DFT results

At the PBE+D3(BJ) level, ordered WSe0.25S1.75 in R3m (biaxially strained by -1% in the (0001) plane) (remark: without LO-TO splitting) shows an ω_max(Γ) of 431 cm⁻¹.
At the RPBE level, α-Sn (remark: without LO-TO splitting) shows an ω_max(Γ) of 169 cm⁻¹. As measured, Sn (alpha-Sn, diamond structure, Fd-3m) has a highest zone-centre phonon of 197 cm⁻¹ (film, Raman spectroscopy).
According to PET-OMAD-S (machine-learned potential), Ge4PbC3 in P3m1 (remark: without LO-TO splitting) has an ω_max(Γ) of 814 cm⁻¹.
According to SevenNet-0 (machine-learned potential), CaIn2SbP in P63mc (remark: without LO-TO splitting) has an ω_max(Γ) of 204 cm⁻¹.
At the PET-MAD-S 1.6 (machine-learned potential) level, MoCSi in I4mm (remark: without LO-TO splitting) shows an ω_max(Γ) of 573 cm⁻¹.
At the r2SCAN level, GeZrO4 in Cmmm (remark: without LO-TO splitting) shows an ω_max(Γ) of 806 cm⁻¹. In the lab, GeZrO4 (I41/a) shows a highest zone-centre phonon of 802 cm⁻¹ (powder, Raman spectroscopy).
At the PET-OMAD-S (machine-learned potential) level, HfTi2CN2 in P3m1 (remark: without LO-TO splitting) shows an ω_max(Γ) of 653 cm⁻¹.
At the PBEsol level, Cd6S5Se in P3m1 (remark: without LO-TO splitting) shows an ω_max(Γ) of 294 cm⁻¹.
According to PBEsol, Mg6ZnS7 in R-3m (remark: without LO-TO splitting) has an ω_max(Γ) of 397 cm⁻¹.
At the PET-OMAD-S (machine-learned potential) level, defect chalcopyrite ZnIn2Se4 (+2% biaxial strain parallel to (001), zero out-of-plane strain) (remark: without LO-TO splitting) shows an ω_max(Γ) of 203 cm⁻¹.
At the PET-OMat-S (machine-learned potential) level, GaAl2BN4 in Pm (remark: without LO-TO splitting) shows an ω_max(Γ) of 915 cm⁻¹.
According to SevenNet-0 (machine-learned potential), CsCl-type RhAl (remark: without LO-TO splitting) has an ω_max(Γ) of 235 cm⁻¹.
According to PET-OMat-S+D3(BJ) (machine-learned potential), GeTi3O8 in P312 (ε_[0001] = -3%, uniaxial) (remark: without LO-TO splitting) has an ω_max(Γ) of 1035 cm⁻¹.
At the MACE-MPA-0 (machine-learned potential) level, La3PrO4Cl4 in I4mm (remark: without LO-TO splitting) shows an ω_max(Γ) of 496 cm⁻¹.
At the PBE level, B3 AlP (+1.6% biaxial strain parallel to (001), zero out-of-plane strain) (remark: without LO-TO splitting) shows an ω_max(Γ) of 412 cm⁻¹. Experimentally, unstrained AlP (F-43m) has a zone-centre TO phonon of 54.6 meV, or 440 cm⁻¹ (300 K).
According to PBEsol, TiTaRu2 in P4/mmm (at 2 GPa) (remark: without LO-TO splitting) has an ω_max(Γ) of 278 cm⁻¹.
At the MACE-MPA-0 (machine-learned potential) level, Zr2HfGeSi2N8 in Cm (remark: without LO-TO splitting) shows an ω_max(Γ) of 812 cm⁻¹.
At the PET-MAD-S 1.6 (machine-learned potential) level, HfW4NbC6 in P3m1 (remark: without LO-TO splitting) shows an ω_max(Γ) of 677 cm⁻¹.
According to PBE, TlAlH4 in I4/mcm (remark: without LO-TO splitting) has an ω_max(Γ) of 1812 cm⁻¹.
At the r2SCAN level, hcp Ni in P63/mmc (remark: without LO-TO splitting) shows an ω_max(Γ) of 290 cm⁻¹.
At the PBEsol level, YAu2Cd in Fm-3m (remark: without LO-TO splitting) shows an ω_max(Γ) of 160 cm⁻¹.
At the PET-OMat-S (machine-learned potential) level, YGaAlN3 in P3m1 (remark: without LO-TO splitting) shows an ω_max(Γ) of 742 cm⁻¹.
At the PBEsol level, ordered Hf0.5Zr0.5GeO4 in I-4m2 (-4.5% biaxial strain parallel to (001), zero out-of-plane strain) (remark: without LO-TO splitting) shows an ω_max(Γ) of 1014 cm⁻¹.
At the PET-OMat-S (machine-learned potential) level, MnFe2 in P-3m1 (biaxially strained by -1.5% in the (0001) plane) (remark: without LO-TO splitting) shows an ω_max(Γ) of 248 cm⁻¹.